First-principles data

Formula  Symmetry  Case  Method  Volume [Å³ per atom]  observed
thallium hexachlorostannate  Fm3̄m  -2.4% biaxial strain in the (001) plane  DFT (r2SCAN)  27.3  unstrained Tl2SnCl6 (Fm-3m): volume = 27.53 Å³/atom (diffraction)
ordered Ga₀.₈₇₅Al₀.₁₂₅P₀.₂₅As₀.₇₅  R3  +2.4% biaxial strain in the (0001) plane  GFN1-xTB (tight binding)  22.1  -
ordered Cd₀.₂₅Zn₀.₇₅S₀.₅Se₀.₅  R3m  +2.4% biaxial strain in the (11-20) plane  MACE-MPA-0 (machine-learned potential)  24.2  -
ordered AlAs₀.₅Sb₀.₅  P3m1  +2% biaxial strain in the (0001) plane  PET-OMAD-S (machine-learned potential)  26.7  -
HfMoO₅  Pmn2₁  at 6 GPa  DFT-PBEsol  13.6  -
LuTaO4  Pmn21  -  DFT-PBE  21.3  LuTaO4 (P2/c): volume = 11.92 Å³/atom (diffraction)
cubic vanadium carbide  -  +0.8% biaxial strain in the (001) plane  GFN1-xTB (tight binding)  8.9  unstrained VC (Fm-3m): volume = 9.14 Å³/atom (diffraction)
ordered Zr₀.₂₅Ti₀.₇₅Si₂  C222  -  PET-OMAD-S (machine-learned potential)  14.4  -